C4N5S3 (P-1): calculated and measured properties

Volume
- calculated, r2SCAN+D3(BJ)-ATM: 13.68 Å³/atom
- calculated, HSE06+D3(BJ): 13.54 Å³/atom
- calculated, optPBE-vdW: 14.25 Å³/atom
- calculated, r2SCAN+D4: 13.55 Å³/atom
- calculated, r2SCAN+rVV10: 13.56 Å³/atom
- calculated, rVV10: 13.55 Å³/atom
- calculated, LDA: 12 Å³/atom
- calculated, r2SCAN+D3(BJ): 13.52 Å³/atom
- lab: 14.26 Å³/atom (293 K, diffraction)
- lab: 13.91 Å³/atom (293 K, diffraction)